First-principles data

[MS2] Zr2CN in P4/mmm, +1.2% shear strain between [110] and [001]: density of states within about 0.4 eV of the Fermi level = 0.249 states/eV per atom, energy relative to the unstrained cell = 0.947 meV/atom, shear stress = 1.949 GPa
[DFT-PBE] RbCaInP2 in P-4m2, tetragonal, biaxially strained by -1.2% in the (001) plane: volume = 34.8 Å³ per atom
[DFT-r2SCAN] HfSiC2 in R3m, rhombohedral, under +3.38% shear between [11-20] and [1-100]: mean distance to the nearest neighbour = 1.957 Å, shortest distance from Hf to its first shell of neighbours = 2.088 Å, longest distance from Hf to its first shell of neighbours = 2.214 Å
[DFT-r2SCAN] TaGe2 in P6222, hexagonal: volume = 16.0 Å³ per atom [expt.: volume 15.79 Å³/atom (diffraction)]
[PET-OMAD-S (machine-learned potential)] wurtzite CdSe, biaxially strained by +0.8% in the (11-20) plane: volume = 28.3 Å³ per atom [expt.: unstrained CdSe (P63mc): volume 28.05 Å³/atom (diffraction)]
[DFT-r2SCAN] HfWN2 in P-6m2 (remark: without LO-TO splitting): top optical phonon = 610 cm⁻¹
[DFT-r2SCAN] cubic perovskite CsSnI3, ε = +2% along [001], all other strain components zero: mean distance to the nearest neighbour = 3.393 Å, shortest distance from Sn to its first shell of neighbours = 3.122 Å, longest distance from Sn to its first shell of neighbours = 3.184 Å
[DFT (LDA)] Y3In5N8 in Cmm2, orthorhombic, under biaxial strain of +2.4% in the (001) plane, other dimensions fixed (remark: doubtful): hole mass (harmonic mean over directions) = 0.522 m_e, energy relative to the unstrained cell = 18.43 meV/atom
[WC] NaO in P-62m, hexagonal: calculated band gap = 1.86 eV
[DFT-PBE] ZrTiSi4 in Amm2, orthorhombic: volume = 15.7 Å³ per atom
[PBE0@PBE] TlBiS2 in R-3m, rhombohedral: calculated smallest direct gap = 1.407 eV [expt.: band gap 0.4 eV]
[r2SCAN+D3(BJ)] AlB6N7 in Fmm2, orthorhombic, under an applied pressure of 2 GPa: calculated smallest direct gap = 4.078 eV
[DFT-r2SCAN] Ca3BiCl3 in Pm-3m, cubic: calculated band gap = 2.16 eV
[DFT-r2SCAN] W2Se3S, sheet, biaxially strained in plane by +1.2% (remark: doubtful): electron affinity = 3.82 eV
[MACE-MPA-0+D3(BJ) (machine-learned potential)] 3C-SiC, biaxially strained by -1% in the (001) plane: lowest optical phonon at the zone centre (negative if imaginary) = 769.8 cm⁻¹
[DFT (LDA)] Al3B5N8 in Pmm2, at 2 GPa (remark: doubtful): hole mass (harmonic mean over directions) = 1.400 m_e
[DFT-PBE] Ca10As5ClBr4 in R-3m, rhombohedral: hole mass (harmonic mean over directions) = 0.581 m_e
[DFT-PBEsol] Sr2ZrRuO6 in C2/m, monoclinic, -1.5% strain applied along the [100] axis: lattice constant a = 9.623 Å, lattice constant b = 5.661 Å, lattice constant c = 5.679 Å, density = 6.050 g/cm³, mean distance to the nearest neighbour = 2.092 Å, shortest distance from Ru to its first shell of neighbours = 1.964 Å
[DFT-PBEsol] LiRh in P-6m2, -3% biaxial strain in the (0001) plane: density of states within about 0.2 eV of the Fermi level = 0.658 states/eV per atom, mean Fermi velocity = 4.898 10⁵ m/s, energy relative to the unstrained cell = 35.35 meV/atom, mean in-plane stress, positive in tension = -15.47 GPa
[DFT-PBE] Ni4Si3Ge in Pm, monoclinic, biaxially strained by -3.6% in the (010) plane: density of states within about 0.2 eV of the Fermi level = 0.271 states/eV per atom, mean in-plane stress, positive in tension = -5.964 GPa
[PET-OMat-S+D3(BJ) (machine-learned potential)] KLaSn2O6 in P4/mmm, tetragonal, biaxially strained by +1.5% in the (110) plane: energy relative to the unstrained cell = 5.386 meV/atom, mean in-plane stress, positive in tension = 4.125 GPa
[DFT-PBE] LaH2Cl in P6/mmm, hexagonal: lowest optical phonon at the zone centre (negative if imaginary) = -37.83 cm⁻¹
[DFT-PBE] TaSiC2 in P3m1, trigonal, ordering with P3m1 symmetry, 12% of pairs unlike: energy of formation = -0.06 eV per atom
[DFT-PBE] willemite-II Si3N4 in I-43d, cubic, under +3.38% shear between [001] and [110]: lowest optical phonon at the zone centre (negative if imaginary) = 274.6 cm⁻¹, mean electronic relative permittivity = 4.703, long-wavelength refractive index (mean over directions) = 2.168 [expt.: unstrained Si3N4 (amorphous): electronic permittivity 4.2, refractive index 2.02 (at 633 nm)]